{"compound": "L12 Fe3Pt", "system": "+2.4% biaxial strain in the (110) plane", "experiment": "unstrained Fe3Pt (Cu3Au type, Pm-3m): ordered moment 2.7 μB (for Fe, 4.2 K, atomically ordered)", "method": "HSE06 hybrid DFT", "density of states within about 0.2 eV of the Fermi level [states/eV per atom]": 0.310, "spin polarisation near the Fermi level [%]": -40.65, "largest spin moment on one atom [μB]": 3.328}
{"compound": "iron platinum (FePt)", "space_group": "P4/mmm", "system": "on the lattice of TaPt", "experiment": "FePt (P4/mmm): ordered moment 2.8 μB (for Fe, by neutron diffraction, on a bulk sample)", "method": "DFT (PBEsol)", "density of states within about 0.2 eV of the Fermi level [states/eV per atom]": 0.775, "mean Fermi velocity [10⁵ m/s]": 4.590, "spin polarisation near the Fermi level [%]": -47.67, "largest spin moment on one atom [μB]": 3.155}
{"compound": "MgSc3Ru2", "space_group": "P4/mmm", "method": "AM05", "density of states within about 0.2 eV of the Fermi level [states/eV per atom]": 0.627}
{"compound": "barium pernitride (BaN2)", "space_group": "I4/mmm", "method": "HSE12", "density of states within about 0.2 eV of the Fermi level [states/eV per atom]": 0.404, "mean Fermi velocity [10⁵ m/s]": 7.192}
{"compound": "Au3AgZn4", "space_group": "R-3m", "system": "+2.25% shear strain between [0001] and [11-20]", "method": "HSE03", "density of states within about 0.2 eV of the Fermi level [states/eV per atom]": 0.222, "energy relative to the unstrained cell [meV/atom]": 0.606, "shear stress [GPa]": 0.587}
{"compound": "Sc2AsTe", "space_group": "P63/mmc", "system": "-3% biaxial strain in the (0001) plane, other dimensions held", "method": "TM", "density of states within about 0.2 eV of the Fermi level [states/eV per atom]": 0.478, "energy relative to the unstrained cell [meV/atom]": 25.75, "mean in-plane stress, positive in tension [GPa]": -6.252}
{"compound": "Ba2Sr2Pd", "space_group": "P4/mmm", "method": "AM05", "density of states within about 0.2 eV of the Fermi level [states/eV per atom]": 0.613}
{"compound": "NbNi3", "space_group": "Pmmn", "system": "+2% uniaxial strain along [010]", "method": "r2SCAN+rVV10", "density of states within about 0.2 eV of the Fermi level [states/eV per atom]": 0.644, "energy relative to the unstrained cell [meV/atom]": 4.336, "uniaxial stress, positive in tension [GPa]": 5.664}